Benchmark for C18H18N2O6 (P-1)

### Volume
| source | value | notes |
|---|---|---|
| r²SCAN+rVV10 | 9.02 Å³/atom | calculated |
| lab | 9.22 Å³/atom | 100 K, diffraction |
| lab | 9.67 Å³/atom | 90 K, diffraction |
| lab | 9.24 Å³/atom | 100 K, diffraction |